DFT results

[LDA] YSc2AlN4 (Pmmm, No. 47): a-axis lattice constant = 3.113 Å, unit-cell parameter b = 4.559 Å, unit-cell edge length c = 6.248 Å
[PBEsol] ordered W0.4Mo0.6 (C2/m, No. 12): a-axis lattice constant = 9.937 Å, unit-cell parameter b = 3.138 Å, unit-cell edge length c = 7.027 Å, crystal density = 14.05 g/cc, mean nearest-neighbor separation = 2.718 Å, β angle of the conventional unit cell = 135.0 °
[rev-vdW-DF2] MoVS2Se2 (P-6m2): a-axis lattice constant = 3.230 Å, unit-cell edge length c = 12.53 Å
[PBEsol] MgInAlO4 (R3m, No. 160): a-axis lattice constant = 3.281 Å, unit-cell edge length c = 25.15 Å
[PBEsol] β-Ge3N4: a-axis lattice constant = 8.056 Å, unit-cell edge length c = 3.085 Å; vs observed: a = 8.038, c = 3.074 Å (powder)
[PBE] Pb2HfTiO6 (Pmm2), Zr substituting for Hf, 1 in 4: a-axis lattice constant = 4.051 Å, unit-cell parameter b = 8.008 Å, unit-cell edge length c = 4.320 Å, mean dopant–neighbour distance over the 6 closest atoms = 2.122 Å, change in average atomic volume = 0.651 %
[PBEsol] ordered CdSe0.5Te0.5 (P3m1, No. 156): a-axis lattice constant = 4.433 Å, unit-cell edge length c = 7.256 Å, crystal density = 5.800 g/cc, mean nearest-neighbor separation = 2.675 Å, shortest nearest-neighbor distance = 2.630 Å
[r2SCAN] Ta2AgAl5 (P4/mmm, No. 123), platinum on the silver site, 1/4 substitution: a-axis lattice constant = 3.895 Å, unit-cell edge length c = 8.539 Å, mean dopant–neighbour distance over the 12 closest atoms = 2.942 Å, change in average atomic volume = -0.316 %
[PBE] BeZn5O6 (P31m, No. 157): a-axis lattice constant = 5.515 Å, unit-cell edge length c = 5.151 Å
[PBE] NbW2Mo2 (I4mm, No. 107): a-axis lattice constant = 3.192 Å, unit-cell edge length c = 16.04 Å
[LDA] InSb: a-axis lattice constant = 6.426 Å, crystal density = 5.921 g/cc, mean nearest-neighbor separation = 2.783 Å, average distance between In and its 4 nearest neighbours = 2.783 Å; vs observed: a = 6.478 Å (zincblende), density = 5.78 g/cm³ (300 K)
[PBEsol] Ru2CoNiAl4 (R-3m, No. 166), molybdenum on the ruthenium site, 1/8 substitution: a-axis lattice constant = 4.131 Å, unit-cell edge length c = 20.22 Å, mean dopant–neighbour distance over the 8 closest atoms = 2.565 Å, change in average atomic volume = 0.999 %
[PBEsol] ordered Sc0.25In0.75N (Pm-3m, No. 221), carbon on the nitrogen site (next to 4 In and 2 Sc), doped with 6.25% carbon: a-axis lattice constant = 4.612 Å, mean dopant–neighbour distance over the 6 closest atoms = 2.298 Å, change in average atomic volume = 0.540 %
[PBEsol] ordered Ga0.5Al0.5Sb (Pmc2_1, No. 26), silicon on the aluminum site, 1/8 substitution: a-axis lattice constant = 4.334 Å, unit-cell parameter b = 7.539 Å, unit-cell edge length c = 7.090 Å, mean dopant–neighbour distance over the 4 closest atoms = 2.615 Å, change in average atomic volume = 0.173 %
[PBEsol] ordered Ge1.5Si1.5N4 (P-6, No. 174), carbon on the nitrogen site (next to 3 Ge), 1/16 substitution: a-axis lattice constant = 7.887 Å, unit-cell edge length c = 2.986 Å, mean dopant–neighbour distance over the 3 closest atoms = 1.890 Å, change in average atomic volume = 1.141 %
[PBEsol] ordered W0.2Mo0.8 (Fmmm, No. 69): a-axis lattice constant = 3.139 Å, unit-cell parameter b = 4.439 Å, unit-cell edge length c = 22.17 Å, crystal density = 12.21 g/cc, mean nearest-neighbor separation = 2.712 Å, shortest nearest-neighbor distance = 2.709 Å
[PBE] ordered Sn0.25Si0.625Ge0.125 (P3m1, No. 156), phosphorus on the germanium site, 1/4 substitution: a-axis lattice constant = 4.095 Å, unit-cell edge length c = 13.37 Å, mean dopant–neighbour distance over the 4 closest atoms = 2.421 Å, change in average atomic volume = -0.790 %
[r2SCAN] SnSi3 (Fmm2): a-axis lattice constant = 4.027 Å, unit-cell parameter b = 9.646 Å, unit-cell edge length c = 10.18 Å, crystal density = 3.408 g/cc, mean nearest-neighbor separation = 2.420 Å, average distance between Sn and its 4 nearest neighbours = 2.591 Å
[PBEsol] K2Mg3Ga3 (R3m): a-axis lattice constant = 5.064 Å, unit-cell edge length c = 24.77 Å
[PBEsol] K2ZrWO6 (P4/mmm), N substituting for O (next to 2 W), 16.7% N: a-axis lattice constant = 4.048 Å, unit-cell edge length c = 8.158 Å, mean dopant–neighbour distance over the 2 closest atoms = 2.027 Å, change in average atomic volume = 1.150 %
[PBE] ScGaO3 (R3c, No. 161), tin on the gallium site, 1/8 substitution: a-axis lattice constant = 5.275 Å, unit-cell edge length c = 14.19 Å, mean dopant–neighbour distance over the 6 closest atoms = 2.220 Å, change in average atomic volume = 3.371 %
[PBEsol] HfSiC2 (R3m): a-axis lattice constant = 3.279 Å, unit-cell edge length c = 16.69 Å
[r2SCAN] TiVGe4 (F222, No. 22): a-axis lattice constant = 4.925 Å, unit-cell parameter b = 8.507 Å, unit-cell edge length c = 8.659 Å, crystal density = 7.128 g/cc, mean nearest-neighbor separation = 2.588 Å, shortest nearest-neighbor distance = 2.586 Å
[rev-vdW-DF2] GeBiSbSe4, two-dimensional structure: a-axis lattice constant = 4.031 Å, thickness between the outermost atoms = 10.60 Å